At the r²SCAN+rVV10 level, intermetallic Hf4ZnIn10Al (space group P4mm) shows a G-modulus of 57 GPa and an elastic modulus (E) of 141 GPa.

According to r²SCAN+rVV10, K3TaTe2Se2 (space group Fmm2) has a G-modulus of 6 GPa and an elastic modulus (E) of 17 GPa.

At the r²SCAN level, chalcopyrite beryllium silicon nitride shows an E_f of -1.40 eV atom⁻¹.

At the r²SCAN+rVV10 level, Li2SiS3 (space group Cmc21) shows a net magnetic moment μ of 0.00 Bohr magnetons per atom.

According to HSE06, as a correction to r²SCAN, the (100) face of γ-calcium orthosilicate (space group Pnma) has an electron affinity χ calculated with HSE06 of -0.42 eV and a HSE06-calculated ionization energy (IE) of 5.51 eV.

At the HSE06 level, K4P2O7 (tetrapotassium diphosphate) (space group P63/mmc) shows an E_f of -2.32 eV atom⁻¹. As measured, K4P2O7 (phase not stated) has a formation enthalpy of -3202 kJ/mol.

At the r²SCAN level, the (041) face of intermetallic CaIrIn2 (space group Cmcm) shows an electron work function of 2.62 eV.

According to r²SCAN, Sr2LaGaO5 (strontium lanthanum gallium oxide) (space group Pna21) has a V/N of 15.0 Å3/atom.

At the PBEsol level, intermetallic Rh36IrSn23 (space group R3) shows a theoretical energy band gap of 0.00 eV.

At the r²SCAN+U level, FeAl2O4 (ferrous aluminate) (space group I41/amd) shows a K_0 of 206 GPa. In experiments on FeAl2O4 (hercynite spinel), the bulk modulus is 210.3 GPa (adiabatic).

According to r²SCAN, As_{i} in AlZr4N3 (aluminum zirconium nitride) (space group P63/mmc) (remark: with the framework broken) has an E_b of one added As atom of -0.05 eV.

According to HSE06, as a correction to r²SCAN+rVV10, the (001) face of BaSb2F12 (barium hexafluoroantimonate) (space group P-1) has a HSE06-calculated ionization energy (IE) of 12.48 eV and a hybrid-functional (HSE06) electron affinity at the most stable facet of 4.92 eV.

At the r²SCAN+rVV10 level, the (0001) face of Sc3C2 (scandium carbide) (space group R-3m) shows an electron work function of 3.88 eV.

According to r²SCAN+rVV10, Sr2CdWO6 (space group P21/c) has a V/N of 13.5 Å3/atom.

At the r²SCAN level, intermetallic Zr2RuRh (space group Fm-3m) shows a density ρ of 9.18 g cm⁻³, an E_hull (compound itself excluded from the hull) of 55 meV/atom, an E_coh of 6.52 eV atom⁻¹ and a density of states at the Fermi energy of 0.79 per eV per atom.

At the r²SCAN0 level, BaLa2ZnO5 (barium lanthanum zinc oxide) (space group I4/mcm) shows an E_f of -3.12 eV atom⁻¹.

At the RPBE level, the (101) face of CdAu2GeTe2Se2 (space group C2) (remark: relaxed again to an a axis 10% longer than its try's) shows an E_ad of H using RPBE of -0.04 eV.

At the r²SCAN level, the (013) face of La3Cu4Si4 (lanthanum copper silicide) (space group Immm) shows a surface energy σ of 1.34 J m-2.

According to r²SCAN+U, Gd2V2O7 (gadolinium vanadium oxide) (space group P-1) (remark: the magnetic order is undecided) has a net magnetic moment μ of 0.82 Bohr magnetons per atom.

According to r²SCAN+rVV10, In15WSe16S8 (space group Cm) has a maximum on-site magnetic moment of 0.59 μ_B and a magnetization of 0.01 T.

According to HSE06, SrCa15Bi32O64 (strontium calcium bismuth oxide) (space group C2/m) has a theoretical energy band gap of 2.86 eV.

At the r²SCAN+rVV10 level, Rb3Au3Sb2 (rubidium gold antimonide) (space group R-3m) shows a density ρ of 7.02 g cm⁻³, an E_hull (compound itself excluded from the hull) of -35 meV/atom and an E_coh of 2.95 eV atom⁻¹.

At the r²SCAN level, Cu2GeSeS2 (space group Imm2) shows a density ρ of 4.91 g cm⁻³, an E_hull (compound itself excluded from the hull) of 2 meV/atom and an E_coh of 3.73 eV atom⁻¹.

At the r²SCAN level, cubic aluminium arsenide shows a surface energy γ of the (001) face with its energetically favored termination of 1.209 J m-2.

At the r²SCAN level, V_{Sc}^0 in intermetallic Sc3CoIn2 (space group P4/mmm) (under scandium-rich conditions) shows an E_form of 1.48 eV.

According to the study of a defect (r²SCAN, against HSE06's band edges, with one trapped carrier's self-interaction removed), Sr_{La} in LaYO2(O2) (space group Cm) has a defect formation energy at mid-gap under the most favorable growth conditions of -1.08 eV.

At the r²SCAN level, Ag2InBO4 (space group I-4) shows an E_f of -1.32 eV atom⁻¹.

At the r²SCAN level, intermetallic USn2 (space group Cmmm) shows a V/N of 26.5 Å3/atom.

At the r²SCAN level, GdFeSi (space group P4/nmm) shows a net magnetic moment μ of 2.57 Bohr magnetons per atom. Experiment gives it a saturation moment per atom of 2.37 μB (PbFCl type).

At the HSE06 level, wurtzite zinc monoxide shows a V/N of 11.9 Å3/atom. Experiment gives ZnO (P63mc) a volume of 11.80 Å³/atom (diffraction).

According to r²SCAN, Ca3IrO6 (space group R-3) has a K_0 of 115 GPa.

At the r²SCAN level, intermetallic La2Ni3Rh (space group R-3m) shows a G-modulus of 30 GPa and an elastic modulus (E) of 82 GPa.